DFT results

We ran CAM-B3LYP on CsRbTl2I4 (space group P2/m) and found that its computed largest Eg near the Fermi energy is 6.439 eV and its computed energy gap between occupied and unoccupied states is 6.439 eV.

When silver replacing magnesium (site 2 of 2) in Mg2Zn3SSe4 (space group R3m) (1 out of 8) is calculated with r2SCAN (remark: doubtful: the moment doesn't fit the electron count, so bands are partly filled on this k-mesh), the computed largest Eg near the Fermi energy is 1.815 eV and the computed energy gap between occupied and unoccupied states is 0.000 eV.

We ran MS0 on an isolated sheet of NaAlP2Se6 and found that its computed largest Eg near the Fermi energy is 2.913 eV and its computed energy gap between occupied and unoccupied states is 2.913 eV.

We ran PBE0-1/3 on Hg5O4Cl2 (space group Ibam) and found that its computed largest Eg near the Fermi energy is 2.805 eV and its computed energy gap between occupied and unoccupied states is 2.805 eV.

When zirconium replacing hafnium in HfPt2S6 (space group R-3) (1 out of 4) is calculated with revPBE0, the computed largest Eg near the Fermi energy is 2.902 eV and the computed energy gap between occupied and unoccupied states is 2.902 eV.

When CdHg7S4Se4 (space group Pm) is calculated with HSE06, the computed largest Eg near the Fermi energy is 0.233 eV and the computed energy gap between occupied and unoccupied states is 0.233 eV.

We ran HSE06+D3(BJ) on a neutral interstitial copper atom in I (space group P2/c) (supercell size: 32 atoms) and found that its computed largest Eg near the Fermi energy is 0.955 eV. As measured, undoped I (Cmce) has a band gap of 1.35 eV (electrical and photoconductivity measurements).

We ran HSE06 on lutetium replacing yttrium (site 2 of 2) in YInO3 (space group P6_3cm) (1 out of 6) and found that its computed largest Eg near the Fermi energy is 3.524 eV and its computed energy gap between occupied and unoccupied states is 3.524 eV. When undoped YInO3 (P63cm) is measured, the band gap is 3.8 eV (powder, diffuse reflectance edge).

We ran HSE06 on iridium replacing silicon in chalcopyrite CdSiAs2 (space group I-42d) (1 out of 8) and found that its computed largest Eg near the Fermi energy is 0.350 eV and its computed energy gap between occupied and unoccupied states is 0.000 eV. Experiment gives undoped CdSiAs2 (chalcopyrite, I-42d) a band gap of 1.6 eV (298 K).

We ran HISS on lithium niobate-type MgTiO3 and found that its computed largest Eg near the Fermi energy is 5.997 eV and its computed energy gap between occupied and unoccupied states is 5.997 eV. In the lab, MgTiO3 (R-3) shows a band gap of 3.7 eV (298 K).

We ran PBEsol on a neutral hafnium vacancy in HfSn2SiO8 (space group I-4m2) (supercell size: 48 atoms) and found that its computed largest Eg near the Fermi energy is 1.989 eV and its computed energy gap between occupied and unoccupied states is 0.000 eV.

When MgCd5S4Te2 (space group P3m1) is calculated with MN15-L, the computed largest Eg near the Fermi energy is 0.335 eV and the computed energy gap between occupied and unoccupied states is 0.335 eV.